{"formula": "ZrO2", "sg": "P42/nmc, no. 137", "case": "-2.4% biaxial strain parallel to (110)", "measured": "unstrained ZrO2 (P42/nmc): volume = 11.13 Å³/atom (diffraction)", "xc": "rigid-ion Morse (force field)", "remark": "doubtful", "volume [Å³/atom]": 11}
{"formula": "MnNiBAs", "sg": "Pm", "case": "at 6 GPa", "xc": "RPBE", "density of states within about 0.2 eV of the Fermi level [states/eV per atom]": 0.454, "spin polarisation near the Fermi level [%]": 11.84, "largest spin moment on one atom [μB]": 1.815}
{"formula": "Ag3CuNi2Sn2", "sg": "P-4m2, no. 115", "case": "-0.8% biaxial strain parallel to (001)", "xc": "r²SCAN", "density of states within about 0.2 eV of the Fermi level [states/eV per atom]": 0.408}
{"formula": "Sr2AlSbO6", "sg": "Fm-3m", "case": "+2.25% uniaxial strain along [110]", "xc": "GGA-PBE", "mean electron mass [m_e]": 0.27}
{"formula": "CaPbZr2O6", "sg": "P4/mmm, no. 123", "xc": "GGA-PBEsol", "calculated band gap [eV]": 2.9}
{"formula": "PdFe2CoNi8", "sg": "P4/mmm", "xc": "revPBE", "net moment [μB/atom]": 1.1}
{"formula": "Co2Ni6Si3Ge", "sg": "P3m1, no. 156", "case": "under 5 GPa", "xc": "PET-OMat-S (machine-learned potential)", "volume [Å³/atom]": 11}
{"formula": "ZnCdHfGeO6", "sg": "R3", "case": "+2.25% biaxial strain in the (0001) plane, other dimensions held", "xc": "HSE", "calculated band gap [eV]": 3.7}
{"formula": "ordered NbSe0.5Te1.5", "case": "sheet, uniaxial strain εxx = +1.6%, x ∥ shortest lattice vector", "xc": "PW91", "calculated band gap [eV]": 0.0}
{"formula": "CaSrZr2O6", "sg": "Amm2, no. 38", "xc": "PBE0@PBE", "calculated smallest direct gap [eV]": 6.562}
{"formula": "Au2Ga2SSe3", "sg": "P3m1, no. 156", "xc": "PBE+D3(BJ)", "density of states within about 0.2 eV of the Fermi level [states/eV per atom]": 0.343}
{"formula": "BaHg", "sg": "Pm-3m, no. 221", "xc": "PET-OMAD-S (machine-learned potential)", "longitudinal speed of sound in a polycrystal [km/s]": 2.357, "transverse speed of sound in a polycrystal [km/s]": 1.312, "elastic Debye temperature [K]": 133.8}